DFT results

According to r2SCAN, hexagonal ThIrAl in P-62m, No. 189 has an a-axis lattice constant of 7.181 Å, a c-axis lattice parameter of 4.161 Å, a density of 12.10 g/cm3, a mean nearest-neighbour (NN) spacing of 2.806 Å and a minimum atomic pair distance r_min of 2.642 Å. Measurements on it find a = 7.176 Å (Fe2P type, along a).

According to r2SCAN+D3(BJ), the point defect Ga_Zn in tetragonal ordered Cd0.5Zn0.5I2 in P-4m2, No. 115 (1 in 4) has an a-axis lattice constant of 4.297 Å, a c-axis lattice parameter of 12.76 Å, a ⟨d⟩ from the doped site to its 4 NNs of 2.803 Å and a ΔV/V (per-atom volumes) of 1.955 %.

At the r2SCAN level, monoclinic Cd2ZnS2Se in Cm, No. 8 shows an a-axis lattice constant of 21.37 Å, a unit cell dimension b of 4.076 Å and a c-axis lattice parameter of 7.125 Å.

According to PBEsol, the point defect K_Ba in orthorhombic BaCO3 in Ama2, No. 40 (25% K) (remark: doubtful) has an a-axis lattice constant of 9.219 Å.

At the r2SCAN level, tetragonal NiAu4Ag in P4/mmm, No. 123 shows an a-axis lattice constant of 2.900 Å, a c-axis lattice parameter of 11.64 Å, a density of 16.20 g/cm3, a mean nearest-neighbour (NN) spacing of 2.768 Å and an average distance d_avg from Au to the 12 nearest atoms of 2.869 Å.

At the HSE06 level, the point defect Sc_Ag in cubic AgBC4N4 in P-43m, No. 215 (1 in 4) shows an a-axis lattice constant of 5.753 Å, a ⟨d⟩ from the doped site to its 4 NNs of 2.158 Å and a ΔV/V (per-atom volumes) of -1.709 %.

According to r2SCAN, orthorhombic HfTaW2Si2 in Fmm2, No. 42 has an a-axis lattice constant of 5.057 Å, a unit cell dimension b of 8.725 Å and a c-axis lattice parameter of 8.492 Å.

According to r2SCAN+D3(BJ), the point defect P_S (site 3 of 5) in trigonal Sn4PtS10 in P-3m1, No. 164 (1 in 30) has an a-axis lattice constant of 3.648 Å, a c-axis lattice parameter of 28.66 Å, a ⟨d⟩ from the doped site to its 3 NNs of 2.557 Å and a ΔV/V (per-atom volumes) of -0.276 %.

According to r2SCAN, the point defect Ge_In in tetragonal BaMgPt2In in I-4m2, No. 119 (1 in 5) has an a-axis lattice constant of 4.415 Å, a c-axis lattice parameter of 11.83 Å, a ⟨d⟩ from the doped site to its 4 NNs of 2.549 Å and a ΔV/V (per-atom volumes) of -1.597 %.

According to r2SCAN, In4GaAl3Sb8 in Fmm2 has an a-axis lattice constant of 8.985 Å, a unit cell dimension b of 8.985 Å and a c-axis lattice parameter of 25.49 Å.

According to r2SCAN, the point defect Hf_Nb in tetragonal TiNb2Mo3 in P4/mmm, No. 123 (1 in 8) has an a-axis lattice constant of 3.207 Å, a c-axis lattice parameter of 9.599 Å, a ⟨d⟩ from the doped site to its 8 NNs of 2.813 Å and a ΔV/V (per-atom volumes) of 0.664 %.

According to r2SCAN, Re substituting for Nb in tetragonal YNbO4 in I41/a (1 in 8) has an a-axis lattice constant of 5.196 Å, a c-axis lattice parameter of 10.98 Å, a ⟨d⟩ from the doped site to its 4 NNs of 1.863 Å and a ΔV/V (per-atom volumes) of -0.123 %.

At the r2SCAN level, the point defect Se_Te (site 2 of 2) in monoclinic La6GeTe3S2 in C2/m, No. 12 (1 in 9) shows an a-axis lattice constant of 7.573 Å, a unit cell dimension b of 13.08 Å, a c-axis lattice parameter of 7.801 Å, a ⟨d⟩ from the doped site to its 6 NNs of 3.178 Å and a ΔV/V (per-atom volumes) of -0.922 %.

According to r2SCAN, monoclinic ordered Ge2.75Si0.25C in Pm, No. 6 has an a-axis lattice constant of 8.476 Å, a unit cell dimension b of 3.574 Å and a c-axis lattice parameter of 8.747 Å.

According to PBEsol, Co3Si in I4/mmm has an a-axis lattice constant of 3.525 Å and a c-axis lattice parameter of 6.610 Å.

At the r2SCAN level, orthorhombic Fe2CoPt3 in Cmmm, No. 65 shows an a-axis lattice constant of 3.818 Å, a unit cell dimension b of 11.56 Å, a c-axis lattice parameter of 7.466 Å, a density of 15.23 g/cm3, a mean nearest-neighbour (NN) spacing of 2.662 Å and a minimum atomic pair distance r_min of 2.652 Å.

According to r2SCAN, the point defect Hf_Zr in monoclinic ZrGeO4 in C2/c, No. 15 (1 in 4) has an a-axis lattice constant of 6.886 Å, a unit cell dimension b of 10.56 Å, a c-axis lattice parameter of 4.870 Å, a ⟨d⟩ from the doped site to its 8 NNs of 2.189 Å and a ΔV/V (per-atom volumes) of -0.595 %.

At the r2SCAN level, the point defect Au_Si in chalcopyrite MgSiAs2 (1 in 8) shows an a-axis lattice constant of 5.925 Å, a c-axis lattice parameter of 10.78 Å, a ⟨d⟩ from the doped site to its 4 NNs of 2.513 Å and a ΔV/V (per-atom volumes) of 1.161 %.

At the r2SCAN level, rhombohedral Sc4Pt2AuAg in R-3m, No. 166 shows an a-axis lattice constant of 4.711 Å and a c-axis lattice parameter of 23.18 Å.

At the r2SCAN level, Ag substituting for Mg in Sr2MgSO6 in Fm-3m (1 in 4) shows an a-axis lattice constant of 7.625 Å, a ⟨d⟩ from the doped site to its 6 NNs of 2.206 Å and a ΔV/V (per-atom volumes) of 3.869 %.

According to PBEsol, Fr2GeAs2 in C2/c has an a-axis lattice constant of 10.13 Å, a unit cell dimension b of 14.71 Å and a c-axis lattice parameter of 6.613 Å.

At the PBEsol level, WO3 in Pbcn shows an a-axis lattice constant of 7.599 Å, a unit cell dimension b of 7.677 Å and a c-axis lattice parameter of 7.508 Å.

At the r2SCAN level, Sn5Ge4Si3 in P3m1 shows an a-axis lattice constant of 4.214 Å and a c-axis lattice parameter of 21.06 Å.

At the r2SCAN level, monoclinic Sc3SiTe2 in C2/m, No. 12 shows an a-axis lattice constant of 7.026 Å, a unit cell dimension b of 12.16 Å, a c-axis lattice parameter of 7.117 Å, a density of 4.836 g/cm3, a mean nearest-neighbour (NN) spacing of 2.771 Å and an angle between the a and c axes of the conventional cell of 109.2 deg.

At the r2SCAN level, the point defect In_Sn in orthorhombic Cu2ZnSnS4 in Pmn2_1, No. 31 (1 in 4) shows an a-axis lattice constant of 7.587 Å, a unit cell dimension b of 6.623 Å, a c-axis lattice parameter of 6.312 Å, a ⟨d⟩ from the doped site to its 4 NNs of 2.470 Å and a ΔV/V (per-atom volumes) of -0.002 %.

According to r2SCAN, the point defect Cu_Ge in a sheet of GeS (1 in 16) has an a-axis lattice constant of 3.470 Å, a thickness t measured between outermost atomic centres of 1.671 Å, a ⟨d⟩ from the doped site to its 3 NNs of 2.185 Å and a relative change in area per atom of 0.767 %.

At the r2SCAN level, P substituting for Te (site 3 of 5) in Ga7Te10 in R32 (1 in 20) shows an a-axis lattice constant of 14.87 Å, a c-axis lattice parameter of 17.98 Å, a ⟨d⟩ from the doped site to its 2 NNs of 2.363 Å and a ΔV/V (per-atom volumes) of 1.986 %.

At the PBEsol level, cubic Ca2Ta2O7 in Fd-3m, No. 227 shows an a-axis lattice constant of 10.41 Å. Measurements on it find a = 10.37 Å (diffraction).

At the HSE06 level, tetragonal Y2MnAsO8 in I-4m2, No. 119 shows an a-axis lattice constant of 7.087 Å and a c-axis lattice parameter of 6.235 Å.

At the r2SCAN level, the point defect Si_As (site 1 of 4) in triclinic Ga7BAs4Sb4 in P1, No. 1 (1 in 8) shows an a-axis lattice constant of 4.060 Å, a unit cell dimension b of 7.061 Å, a c-axis lattice parameter of 14.30 Å, a ⟨d⟩ from the doped site to its 4 NNs of 2.374 Å and a ΔV/V (per-atom volumes) of -0.474 %.

According to r2SCAN, the point defect As_Ge (site 2 of 3) in rhombohedral ordered Ge1.5Si1.5C4 in R3m, No. 160 (8.33% As) has an a-axis lattice constant of 3.094 Å, a c-axis lattice parameter of 52.92 Å, a ⟨d⟩ from the doped site to its 4 NNs of 1.915 Å and a ΔV/V (per-atom volumes) of -0.008 %.

At the PBEsol level, cubic HfIrCoIn in F-43m, No. 216 shows an a-axis lattice constant of 6.327 Å, a density of 14.28 g/cm3, a mean nearest-neighbour (NN) spacing of 2.739 Å and an average distance d_avg from In to the 8 nearest atoms of 2.739 Å.